{"formula": "monoclinic InGa₂Al₃P₆ (indium gallium aluminum phosphide)", "sg": "#8", "xc": "GFN1-xTB (tight binding)", "shear modulus (Hill average) [GPa]": 35.69, "Young's modulus (Hill average) [GPa]": 91.61, "highest zone-centre vibration of the computed cell [cm⁻¹]": 383.9, "energy of mixing from GaAlP2 and InAlP2 in the R3m structure [meV/atom]": -38.85}
{"formula": "SnGeSi8", "sg": "P1", "xc": "PET-OMAD-S (machine-learned potential)", "shear modulus (Hill average) [GPa]": 43.77, "Young's modulus (Hill average) [GPa]": 110.8, "highest zone-centre vibration of the computed cell [cm⁻¹]": 487.0, "energy of mixing from GeSi4 and SnSi4 in the C2 structure [meV/atom]": 3.362, "Poisson's ratio (Hill average)": 0.266, "Vickers hardness (empirical estimate) [GPa]": 6.609}
{"formula": "Co2Ir2C", "sg": "P4/mmm", "xc": "PET-OMat-S (machine-learned potential)", "shear modulus (Hill average) [GPa]": 75.70, "Young's modulus (Hill average) [GPa]": 205.0, "highest zone-centre vibration of the computed cell [cm⁻¹]": 602.6}
{"formula": "InGaScAlO6", "sg": "R3", "xc": "SevenNet-l3i5 (machine-learned potential)", "shear modulus (Hill average) [GPa]": 82.18, "Young's modulus (Hill average) [GPa]": 214.6, "elastic constant C11 [GPa]": 321.9, "elastic constant C12 [GPa]": 152.0, "elastic constant C13 [GPa]": 113.6, "elastic constant C33 [GPa]": 266.6}
{"formula": "trigonal CdHgSSe", "sg": "#156", "xc": "MACE-MPA-0+D3(BJ) (machine-learned potential)", "shear modulus (Hill average) [GPa]": 10.96, "Young's modulus (Hill average) [GPa]": 30.62, "elastic constant C11 [GPa]": 63.62, "elastic constant C12 [GPa]": 44.60, "elastic constant C13 [GPa]": 36.90, "elastic constant C33 [GPa]": 80.59}
{"formula": "monoclinic Cd₂Al₄Se₅S₃", "sg": "#8", "xc": "PET-MAD-S 1.6 (machine-learned potential)", "shear modulus (Hill average) [GPa]": 30.65, "Young's modulus (Hill average) [GPa]": 81.25, "highest zone-centre vibration of the computed cell [cm⁻¹]": 394.5, "energy of mixing from CdAl2S4 and CdAl2Se4 in the I41/amd structure [meV/atom]": 12.31, "Poisson's ratio (Hill average)": 0.325, "longitudinal speed of sound in a polycrystal [km/s]": 5.108}
{"formula": "GaAs (gallium arsenide)", "xc": "DFT-PBE", "shear modulus (Hill average) [GPa]": 40.30, "Young's modulus (Hill average) [GPa]": 99.11, "elastic constant C11 [GPa]": 99.15, "elastic constant C12 [GPa]": 42.07, "elastic constant C44 [GPa]": 50.78, "Poisson's ratio (Hill average)": 0.230, "lab value": "shear modulus = 46.6 GPa, Young's modulus = 119 GPa (single crystal), C11 = 118.8 GPa (single crystal, 300 K), C12 = 53.8 GPa (zinc blende, 300 K), C44 = 59.4 GPa (zinc blende), Poisson's ratio = 0.24"}
{"formula": "orthorhombic WSiGe", "sg": "#59", "xc": "PET-OMat-S (machine-learned potential)", "shear modulus (Hill average) [GPa]": 136.5, "Young's modulus (Hill average) [GPa]": 329.1, "Poisson's ratio (Hill average)": 0.205, "longitudinal speed of sound in a polycrystal [km/s]": 5.830, "transverse speed of sound in a polycrystal [km/s]": 3.551, "elastic Debye temperature [K]": 478.4}
{"formula": "trigonal MgZn₅O₆ (magnesium zinc oxide)", "sg": "#157", "xc": "rigid-ion Morse (force field)", "shear modulus (Hill average) [GPa]": 37.52, "Young's modulus (Hill average) [GPa]": 103.6, "elastic constant C11 [GPa]": 205.3, "elastic constant C12 [GPa]": 135.4, "elastic constant C13 [GPa]": 117.5, "elastic constant C33 [GPa]": 167.2}
{"formula": "orthorhombic ZnCdHg₈S₁₀ (zinc cadmium mercury sulfide)", "sg": "#21", "xc": "PET-MAD-S 1.6+D3(BJ) (machine-learned potential)", "shear modulus (Hill average) [GPa]": 12.93, "Young's modulus (Hill average) [GPa]": 36.15, "highest zone-centre vibration of the computed cell [cm⁻¹]": 297.7, "energy of mixing from CdHg4S5 and ZnHg4S5 in the I-4m2 structure [meV/atom]": -2.428}
{"formula": "triclinic Mg₄SnSiGe₂O₁₂", "sg": "#1", "xc": "rigid-ion Morse (force field)", "shear modulus (Hill average) [GPa]": 53.86, "Young's modulus (Hill average) [GPa]": 141.3, "highest zone-centre vibration of the computed cell [cm⁻¹]": 907.2, "Poisson's ratio (Hill average)": 0.311, "longitudinal speed of sound in a polycrystal [km/s]": 6.763, "transverse speed of sound in a polycrystal [km/s]": 3.539}
{"formula": "tetragonal PtS (platinum sulfide)", "sg": "#131", "xc": "PET-OMat-S (machine-learned potential)", "shear modulus (Hill average) [GPa]": 34.01, "Young's modulus (Hill average) [GPa]": 92.70, "elastic constant C11 [GPa]": 168.5, "elastic constant C12 [GPa]": 39.38, "elastic constant C13 [GPa]": 104.8, "elastic constant C33 [GPa]": 255.9}
{"formula": "tetragonal InGa₂Al₂As₅ (indium gallium aluminum arsenide)", "sg": "#119", "xc": "PET-OMAD-S (machine-learned potential)", "shear modulus (Hill average) [GPa]": 32.65, "Young's modulus (Hill average) [GPa]": 83.51, "elastic constant C11 [GPa]": 113.4, "elastic constant C12 [GPa]": 26.84, "elastic constant C13 [GPa]": 48.36, "elastic constant C33 [GPa]": 91.97}
{"formula": "Co3Tc", "sg": "Pm-3m", "xc": "MACE-MPA-0 (machine-learned potential)", "shear modulus (Hill average) [GPa]": 112.2, "Young's modulus (Hill average) [GPa]": 285.1, "highest zone-centre vibration of the computed cell [cm⁻¹]": 173.0, "energy of mixing from Tc and Co in the Fm-3m structure [meV/atom]": 87.47, "Poisson's ratio (Hill average)": 0.271, "longitudinal speed of sound in a polycrystal [km/s]": 6.015}
{"formula": "InGa3Se4", "sg": "P21/m", "xc": "PET-OMAD-S+D3(BJ) (machine-learned potential)", "shear modulus (Hill average) [GPa]": 20.65, "Young's modulus (Hill average) [GPa]": 52.33, "Poisson's ratio (Hill average)": 0.267}
{"formula": "rhombohedral InGaS₃ (indium gallium sulfide)", "sg": "#161", "xc": "DFT-PBEsol", "shear modulus (Hill average) [GPa]": 27.17, "Young's modulus (Hill average) [GPa]": 73.81, "elastic constant C11 [GPa]": 141.2, "elastic constant C12 [GPa]": 80.80, "elastic constant C13 [GPa]": 53.87, "elastic constant C33 [GPa]": 128.1}
{"formula": "monoclinic Sr₂HfSnO₆ (strontium hafnium tin oxide)", "sg": "#12", "xc": "MACE-MPA-0 (machine-learned potential)", "shear modulus (Hill average) [GPa]": 80.95, "Young's modulus (Hill average) [GPa]": 205.8, "Poisson's ratio (Hill average)": 0.271}
{"formula": "monoclinic Be₂CdZnTeSe₃", "sg": "#8", "xc": "PET-OMat-S (machine-learned potential)", "shear modulus (Hill average) [GPa]": 29.41, "Young's modulus (Hill average) [GPa]": 75.01, "highest zone-centre vibration of the computed cell [cm⁻¹]": 493.1, "energy of mixing from Be2CdZnTe4 and Be2CdZnSe4 in the Cm structure [meV/atom]": 0.706}
{"formula": "orthorhombic CdHg₂Zn₂Te₅ (cadmium mercury zinc telluride)", "sg": "#44", "xc": "MACE-MPA-0 (machine-learned potential)", "shear modulus (Hill average) [GPa]": 15.43, "Young's modulus (Hill average) [GPa]": 40.71, "highest zone-centre vibration of the computed cell [cm⁻¹]": 164.0, "energy of mixing from Cd3Zn2Te5 and Hg3Zn2Te5 in the Imm2 structure [meV/atom]": 0.782, "Poisson's ratio (Hill average)": 0.319, "longitudinal speed of sound in a polycrystal [km/s]": 3.039}
{"formula": "orthorhombic In₂Al₃P₄As", "sg": "#44", "xc": "PET-OMat-S (machine-learned potential)", "shear modulus (Hill average) [GPa]": 38.65, "Young's modulus (Hill average) [GPa]": 97.85}
{"formula": "orthorhombic In₃P₂As", "sg": "#44", "xc": "PET-MAD-S 1.6+D3(BJ) (machine-learned potential)", "shear modulus (Hill average) [GPa]": 27.71, "Young's modulus (Hill average) [GPa]": 72.59, "Poisson's ratio (Hill average)": 0.310, "Vickers hardness (empirical estimate) [GPa]": 4.184, "longitudinal speed of sound in a polycrystal [km/s]": 4.449, "transverse speed of sound in a polycrystal [km/s]": 2.335}
{"formula": "trigonal Zn₆Se₂STe₃", "sg": "#157", "xc": "Stillinger-Weber (force field)", "shear modulus (Hill average) [GPa]": 33.94, "Young's modulus (Hill average) [GPa]": 89.68, "highest zone-centre vibration of the computed cell [cm⁻¹]": 407.0, "energy of mixing from Zn2SeTe and Zn2STe in the P3m1 structure [meV/atom]": -1.321}
{"formula": "hexagonal intermetallic Ir₂RhCo₉", "sg": "#189", "xc": "PET-OMat-S (machine-learned potential)", "shear modulus (Hill average) [GPa]": 107.8, "Young's modulus (Hill average) [GPa]": 273.8, "highest zone-centre vibration of the computed cell [cm⁻¹]": 278.3, "energy of mixing from IrCo3 and RhCo3 in the P-6m2 structure [meV/atom]": -4.459, "Poisson's ratio (Hill average)": 0.270, "longitudinal speed of sound in a polycrystal [km/s]": 5.398}
{"formula": "L12 PtAu₃", "sg": "#221", "xc": "PET-OMAD-S (machine-learned potential)", "shear modulus (Hill average) [GPa]": 27.72, "Young's modulus (Hill average) [GPa]": 79.25, "energy of mixing from Pt and Au in the Fm-3m structure [meV/atom]": 30.22, "Poisson's ratio (Hill average)": 0.429, "longitudinal speed of sound in a polycrystal [km/s]": 3.355, "transverse speed of sound in a polycrystal [km/s]": 1.179}
{"formula": "monoclinic FePtGeSi", "sg": "#4", "xc": "MACE-MPA-0 (machine-learned potential)", "shear modulus (Hill average) [GPa]": 38.66, "Young's modulus (Hill average) [GPa]": 104.0, "Poisson's ratio (Hill average)": 0.345, "longitudinal speed of sound in a polycrystal [km/s]": 3.958, "transverse speed of sound in a polycrystal [km/s]": 1.925, "elastic Debye temperature [K]": 267.2}
{"formula": "orthorhombic TaNbP₂ (tantalum niobium phosphide)", "sg": "#44", "xc": "PET-MAD-S 1.6 (machine-learned potential)", "shear modulus (Hill average) [GPa]": 97.91, "Young's modulus (Hill average) [GPa]": 246.5, "Poisson's ratio (Hill average)": 0.259, "longitudinal speed of sound in a polycrystal [km/s]": 5.849, "transverse speed of sound in a polycrystal [km/s]": 3.336, "elastic Debye temperature [K]": 439.5}
{"formula": "tetragonal Ca₂TeSe", "sg": "#123", "xc": "DFT (LDA)", "shear modulus (Hill average) [GPa]": 33.01, "Young's modulus (Hill average) [GPa]": 81.03, "energy of mixing from CaTe and CaSe in the Fm-3m structure [meV/atom]": 47.70, "Poisson's ratio (Hill average)": 0.227, "longitudinal speed of sound in a polycrystal [km/s]": 4.652, "transverse speed of sound in a polycrystal [km/s]": 2.763}
{"formula": "tetragonal Ta₂Si₃C₅", "sg": "#119", "xc": "MACE-MPA-0 (machine-learned potential)", "shear modulus (Hill average) [GPa]": 44.60, "Young's modulus (Hill average) [GPa]": 122.6, "elastic constant C11 [GPa]": 295.4, "elastic constant C12 [GPa]": 65.16, "elastic constant C13 [GPa]": 122.6, "elastic constant C33 [GPa]": 258.9}
{"formula": "rhombohedral intermetallic Ti₂Co₃Al₃", "sg": "#160", "xc": "EAM (force field)", "shear modulus (Hill average) [GPa]": 36.71, "Young's modulus (Hill average) [GPa]": 96.69, "elastic constant C11 [GPa]": 169.5, "elastic constant C12 [GPa]": 78.03, "elastic constant C13 [GPa]": 52.56, "elastic constant C33 [GPa]": 112.5}
{"formula": "tetragonal SiGeC₂", "sg": "#115", "xc": "GFN1-xTB (tight binding)", "shear modulus (Hill average) [GPa]": 123.7, "Young's modulus (Hill average) [GPa]": 303.2, "energy of mixing from SiC and GeC in the F-43m structure [meV/atom]": -76.67, "Poisson's ratio (Hill average)": 0.226, "longitudinal speed of sound in a polycrystal [km/s]": 8.910, "transverse speed of sound in a polycrystal [km/s]": 5.302}
{"formula": "Mn3Fe3SbP2", "sg": "P-6", "xc": "MACE-MPA-0 (machine-learned potential)", "shear modulus (Hill average) [GPa]": 50.34, "Young's modulus (Hill average) [GPa]": 133.2, "highest zone-centre vibration of the computed cell [cm⁻¹]": 374.0, "Poisson's ratio (Hill average)": 0.324, "longitudinal speed of sound in a polycrystal [km/s]": 5.024, "transverse speed of sound in a polycrystal [km/s]": 2.566}
{"formula": "monoclinic Sc₃In₂GaN₆ (scandium indium gallium nitride)", "sg": "#12", "xc": "PET-OMAD-S (machine-learned potential)", "shear modulus (Hill average) [GPa]": 103.3, "Young's modulus (Hill average) [GPa]": 263.3, "highest zone-centre vibration of the computed cell [cm⁻¹]": 615.4, "energy of mixing from ScInN2 and ScGaN2 in the R-3m structure [meV/atom]": 19.52, "Poisson's ratio (Hill average)": 0.275, "longitudinal speed of sound in a polycrystal [km/s]": 7.252}